With HSE06, we obtain for orthorhombic Zn2Sr [No. 65] (remark: doubtful: the cell's symmetry or starting geometry may have kept it from a lower structure) an atomic volume of 26.1 A^3/atom. Measurements on Zn2Sr (Imma) find a volume of 24.28 Å³/atom (diffraction).
With HSE06, we obtain for hexagonal CuNiSr2P2 [No. 187] (remark: without LO-TO splitting) a top zone-centre optical mode of 288 cm⁻¹.
With PBEsol, we obtain for orthorhombic Ni6ZnTi [No. 65] a θ_D^el of 452.1 K.
With HSE12s, we obtain for Bi2GeO5 [Cmc21] (+0.75% biaxial strain in the (100) plane) a calculated minimum direct band gap of 3.951 eV. As measured, Bi2GeO5 (orthorhombic, Cmc21) has an optical gap of 3.35 eV (powder, nanostructure, from absorption edge near 370 nm, nanosheet microflowers, UV-vis diffuse reflectance).
With r²SCAN+D3(BJ)-ATM, we obtain for tetragonal Na2GeMoN4 [No. 82] (remark: without LO-TO splitting) a top zone-centre optical mode of 978 cm⁻¹.
Calculations on orthorhombic ordered Mg0.2Hg0.4Cd0.4S [No. 44] with HSE06 yield a calculated minimum direct band gap of 1.532 eV.
With EAM (force field), we obtain for Zr2PdCu3Al2 [P3m1] a stiffness matrix element C44 of 27.79 GPa, a ν_VRH of 0.440, a longitudinal wave speed c_L in a polycrystal of 4.253 km s⁻¹, an isotropic aggregate V_S of 1.395 km s⁻¹ and a θ_D^el of 185.7 K.
With PBEsol, we obtain for cubic Li3N [No. 221] an a of 3.856 Å, a density of 1.009 g/cc, a mean nearest-neighbour distance of 1.928 Å, a minimum distance from Li to its nearest neighbors of 1.928 Å and a largest Li–ligand distance in the first coordination shell of 1.928 Å. Experiment gives Li3N (P6/mmm) a density of 1.3 g/cm³.
With HSE06, we obtain for monoclinic TaGaSrS5 [No. 15] a calculated band-gap energy of 0.86 eV.
Calculations on cubic ordered Sr0.75Ca0.25O [No. 221] with WC yield an atomic volume of 16.2 A^3/atom.
With PBEsol, we obtain for rhombohedral HgZrS2 [No. 166] an incompressibility of 25 GPa.
With PBEsol, we obtain for rhombohedral ordered Mg0.2Cd0.2Zn0.6Se [No. 160] (cell parameters taken from MgCdZn3S5) a calculated band-gap energy of 1.33 eV.